DFT results

vdW-DF-cx run on Tl2PtSe4 [I4/m] finished: atomic volume = 28.6 Å^3/atom
DFT (r2SCAN) run on SmAlO3 [R-3c] finished: atomic volume = 10.4 Å^3/atom; vs measured: SmAlO3 (Pnma): volume 10.46 Å³/atom (diffraction)
r2SCAN+rVV10 run on CaB2C2 [I4/mcm] finished: atomic volume = 10.5 Å^3/atom
DFT (r2SCAN) run on Rh7Ga8H [P4mm], ISPIN = 1 finished: atomic volume = 13.4 Å^3/atom
DFT (r2SCAN) run on GdRu2GeC [Cmcm] finished: atomic volume = 15.7 Å^3/atom
r2SCAN+rVV10 run on SrCa3CdF10 [Cm] finished: atomic volume = 13.7 Å^3/atom
DFT (r2SCAN) run on Pt5Si2 [I4/mcm] finished: atomic volume = 14.7 Å^3/atom
DFT (r2SCAN) run on Th2CN [I41/amd] finished: atomic volume = 18.4 Å^3/atom
DFT (r2SCAN) run on K3LuSi2O7 [P63/mmc] finished: atomic volume = 15.3 Å^3/atom; vs measured: volume 15.09 Å³/atom (diffraction)
DFT (r2SCAN) run on LiAlO2 [P63mc] finished: atomic volume = 8.0 Å^3/atom; vs measured: LiAlO2 (P41212): volume 10.52 Å³/atom (diffraction)
DFT (r2SCAN) run on LaY2O3Br3 [C2/m] finished: atomic volume = 21.8 Å^3/atom
DFT (r2SCAN) run on Dy2CoGa8 [P4/mmm] finished: atomic volume = 17.6 Å^3/atom